Simulation summary

Formula, Space group, Case, Functional, Remark, Result, measured
TiTaAl6, P4/mmm, -, PBE, without LO-TO splitting, highest optical phonon frequency at Γ 352 1/cm, -
Ag3In, P-6m2, -, PBEsol, -, V/N 18.3 Å³ per atom, Ag3In (Pm-3m): volume 17.79 Å³/atom (diffraction)
Cu2CoSnSe4, Fmm2, +1.5% uniaxial strain along [001], MACE-MPA-0 (machine-learned potential), -, elastic strain energy 0.488 meV/atom; uniaxial tensile stress (negative in compression) 0.468 GPa, -
Ga2NAs, P-4m2, -, PET-OMat-S (machine-learned potential), -, V/N 17.1 Å³ per atom, -
CdZnSe2, P3m1, uniaxial strain ∥ [0001]: +1.5%, PBEsol, -, lattice constant a 4.105 Å; c-axis length 6.940 Å; density ρ 5.504 g cm⁻³; average nearest-neighbour interatomic distance 2.499 Å; shortest bond length from Se to its first coordination sphere 2.451 Å; distance from Se to its farthest first-shell neighbor 2.639 Å, -
NbW5, Cmmm, under 3 GPa, PBE, -, density of states within about 0.2 eV of the Fermi energy 0.422 states/eV per atom, -
Si2GeO6, C2, uniaxial strain ∥ [100]: -1.5%, PBE, doubtful, orientationally averaged effective hole mass (harmonic average) 3.640 m_e, -
Ge2Sc2Te5, P-3m1, -1.2% isotropic strain within the (0001) plane, HSEsol, -, theoretical band gap 0.98 eV, -
silver sulfide (Ag2S), Fm-3m, -, rSCAN, -, V/N 19.7 Å³ per atom, Ag2S (P21/c): volume 18.95 Å³/atom (diffraction)
tin (Sn), Ia-3, -, LDA, -, density of states within about 0.2 eV of the Fermi energy 0.270 states/eV per atom, -
Sr2HfSnO6, I4/m, -, HSE06@PBE, -, theoretical band gap 5.97 eV, -
tungsten triselenide (WSe3), Pm-3m, -, AM05, -, elastic tensor component C44 15.31 GPa; isotropic Poisson ratio (VRH) 0.332; polycrystalline longitudinal sound velocity 4.562 km/s; transverse elastic wave velocity in the polycrystal 2.287 km/s; elastic Debye temperature θ_D 247.9 K, -